Simulation summary

MACE-MPA-0 (machine-learned potential) predicts that Ba3MoN3 (space group Cmcm) has a volume of 23.1 Å³/atom.

PBEsol gives InGa2NAsP (space group Pm) a volume of 19.3 Å³/atom.

r2SCAN gives Hf3Cr2C2N3 (space group I4mm) a volume of 11.0 Å³/atom.

In the lab, Cu3AsS4 (Pmn21) shows a volume of 18.46 Å³/atom (diffraction). PET-OMat-S (machine-learned potential) predicts that Cu3AsS4 (space group Amm2) has a volume of 18.9 Å³/atom.

r2SCAN gives LiRhSe2 (space group P-3m1) (at 8 GPa) a volume of 16.2 Å³/atom.

r2SCAN predicts that MgTiIrGa (space group F-43m) has a volume of 14.9 Å³/atom.

PBEsol predicts that Zr2Mo2CrC5 (space group R3m) (uniaxial [0001] strain of +2%) has a volume of 10.8 Å³/atom.

HSEsol predicts that Rh5Ni (space group Cmmm) has a volume of 12.8 Å³/atom.